DFT results

formula, space group, system, theory, remark, result, experiment
W2Ru3Ni, Cm, -, MACE-MPA-0 (machine-learned potential), without LO-TO splitting, highest Γ-point phonon frequency 169 cm^-1, -
AgCd2GaS2Se2, Cm, -, HSEsol, -, calculated electronic band gap 0.87 eV, -
ordered Cd0.375Zn0.625Te, R3m, at 1.5 GPa, PBEsol, -, volume per atom 29.3 Å3/atom, -
Heusler TiCo2Al, -, "+3% uniaxial strain along [001], other dimensions held", WC, -, magnetic moment 0.25 Bohr magnetons per atom, unstrained TiCo2Al (Fm-3m): saturation moment per atom 0.185 μB
AgZn2GaO4, I-42m, at 4 GPa, HSE06, -, calculated electronic band gap 1.65 eV, -
PbZrS3, Pm-3m, -, SCAN+rVV10, -, median optical transition energy 3.012 eV, -
gamma-MnS, P63mc, at 1.5 GPa, PBEsol, not the ground state, electronic DOS in a window of about ±0.2 eV centered on the Fermi energy 0.577 states/eV per atom; average band velocity magnitude at EF 2.062 10⁵ m/s; spin polarization near the Fermi level -44.01 %; largest local spin magnetic moment μ_spin 4.212 Bohr magnetons; spin-orbit-induced magnetic anisotropy energy (positive for an easy axis) -0.011 meV atom⁻¹; MAE per unit volume (positive for easy-axis anisotropy) -0.084 MJ/m³, "MnS (wurtzite, P63mc) at ambient pressure: ordered moment 5 μB (for Mn)"
V2CO, P63/mmc, -, r2SCAN, -, E_f -1.36 eV/atom, -